[GGA-PBEsol] monoclinic AgAl6 (space group #12), (100)-oriented surface, 8.7 Å thick film: theoretical band gap = 0.00 eV
[GGA-PBEsol] rhombohedral bismuth, (10-11)-oriented surface, 18.6 Å thick film (remark: doubtful): density of states within about 0.2 eV of the Fermi level = 0.193 states/eV per atom
[r²SCAN] Sc3Al2GaN6 (space group R3), neutral Sc vacancy, 24-atom cell, from the pure elements: formation energy = 10.13 eV
[LAK] Ta3Nb3CN2 (space group P3): density of states within about 0.4 eV of the Fermi level = 0.303 states/eV per atom
[GGA-PBE] NiAl (nickel monoaluminide), (110) film, approx. thickness 8 Å, Ga instead of the outermost Al: work function = 4.74 eV
[GGA-PBE] hexagonal SrPtAs (space group #194): lattice constant a = 4.301 Å, lattice constant c = 9.078 Å, density = 8.166 g/cm³, mean distance to the nearest neighbour = 2.777 Å, shortest distance between two atoms = 2.483 Å [lab value: a = 4.245, c = 8.951 Å (single crystal, 298 K, single-crystal X-ray diffraction)]
[r2SCAN+rVV10] rhombohedral In2GaAlO6 (space group #146): electron effective mass = 0.26 m_e
[GGA-PBE] hexagonal Ni3Sn, (0001)-oriented surface, 4.3 Å thick film: surface energy = 1.32 J/m2